RbNiFeAs2 in I-4m2, (100) surface, 3.8 Å film by DFT-LDA (remark: doubtful) -> electronic density of states near the Fermi level (within about 0.2 eV) 0.967 states/eV per atom
(10-10) trigonal ordered Ta0.5Nb0.5N surface in P-3m1, 7.5 Å thick layer by DFT (PBEsol) -> surface energy γ 2.42 J m⁻²
(100) tetragonal HfCoNiSi2 surface in I-4m2, 5.6 Å thick layer by DFT (PBE) -> electronic density of states near the Fermi level (within about 0.2 eV) 0.927 states/eV per atom, spin polarisation in the vicinity of the Fermi level -10.13 %, largest on-site spin moment 0.369 Bohr magnetons
1T-titanium(IV) selenide, nanosheet, 2-layer slab by DFT-LDA (remark: doubtful) -> workfunction 5.54 eV
orthorhombic ordered NbAs0.5P0.5 in Imm2 by DFT (PBEsol) -> cell volume per atom 16.4 Å³ per atom
Zr2Ti2Te3Se5, sheet by DFT (PBE) -> average nearest-neighbor distance 2.633 angstrom, height difference Δz between the highest and lowest atoms 3.770 angstrom, lattice parameter a 7.463 angstrom, b lattice parameter 12.96 angstrom, average bond length from Se to its 3 closest atoms 2.629 angstrom, average bond length from Te to its 3 closest atoms 2.873 angstrom
monoclinic ordered Hf0.5Zr0.5Se2 in P2/c, nanosheet, 1L by r2SCAN+D3(BJ) -> average nearest-neighbor distance 2.670 angstrom, height difference Δz between the highest and lowest atoms 3.125 angstrom, lattice parameter a 6.530 angstrom, b lattice parameter 7.558 angstrom
trigonal Al6As5Sb in P3m1, point defect Ge_As (site 2 of 5), 20% Ge-doped by RPBE (remark: doubtful) -> M_tot per cell 0.130 Bohr magnetons, largest on-site spin moment 0.080 Bohr magnetons
orthorhombic Ru5Pt3 in Pmm2, point defect Au_Pt (site 3 of 3), 16.7% Au-doped by DFT (PBE) -> lattice parameter a 2.761 angstrom, b lattice parameter 4.395 angstrom, unit cell dimension c 9.631 angstrom, mean dopant-site bond length (CN = 12) 2.788 angstrom, relative change in mean atomic volume 0.922 %
2H-barium cobaltate in P6_3/mmc by DFT (r2SCAN) -> magnetic moment 0.20 Bohr magnetons per atom
Ru, (0001) film, about 8 Å thick, with Fe for the outermost Ru by DFT (PBEsol) -> workfunction 4.58 eV
(001) orthorhombic dinickel silicide surface, 14.0 Å thick layer by DFT (PBEsol) -> surface energy γ 2.34 J m⁻²
H3OF in Pnma, sheet, 2 layers by PBE+D3(BJ) -> height difference Δz between the highest and lowest atoms 5.233 angstrom, average spacing between neighboring layers 3.232 angstrom
CuTe2Br in P21/c by DFT (PBE) -> cell volume per atom 31.9 Å³ per atom; vs measured: volume = 28.44 Å³/atom (diffraction)
Al3Ga3As4Sb2 in Cm, (010) surface, 18.8 Å film by DFT (PBE) -> IP 4.69 eV
trigonal ordered Ga0.75Al0.25N in P3m1 by HSE06@PBE -> computed bandgap 3.66 eV; vs measured: Ga0.75Al0.25N (alloy, amorphous): optical gap = 4.1 eV (film, from transmission cutoff near 300 nm, UV-visible transmission)
monoclinic ordered GeSe0.5S0.5 in Pm by rev-vdW-DF2 -> bulk elastic modulus 41 GPa
monoclinic ordered Ga0.75Al0.25P in Cm by DFT (PBE) -> lattice parameter a 6.741 angstrom, b lattice parameter 3.894 angstrom, unit cell dimension c 12.91 angstrom, volumetric mass density 3.584 g cm⁻³, average nearest-neighbor distance 2.382 angstrom, average bond length from Al to its 4 closest atoms 2.381 angstrom
(10-10) wurtzite zinc telluride surface, 7.5 Å thick layer by PW91 -> electron affinity χ 3.61 eV; vs measured: ZnTe (cubic, F-43m): electron affinity = 3.5 eV
(101) tetragonal LaCo2Ge2 surface in I4/mmm, 11.4 Å thick layer by DFT (r2SCAN) -> electronic density of states near the Fermi level (within about 0.2 eV) 0.838 states/eV per atom
(010) orthorhombic ordered Mg0.6Cd0.4O surface in Immm, 6.7 Å thick layer by DFT (PBE) -> IP 5.04 eV
titanium disilicide, (001) surface slab, roughly 11 Å in thickness, outermost Ti sites occupied by V by DFT-LDA -> electronic density of states near the Fermi level (within about 0.2 eV) 0.612 states/eV per atom
LiNbO3-type lithium metatantalate by SevenNet-l3i5 (machine-learned potential) -> cell volume per atom 10.9 Å³ per atom; vs measured: volume = 10.56 Å³/atom (diffraction)
MoNi in P4/nmm, (100) surface, 11.0 Å film by DFT (PBEsol) (remark: doubtful: it includes the strain energy of another functional's geometry) -> surface energy γ 2.67 J m⁻²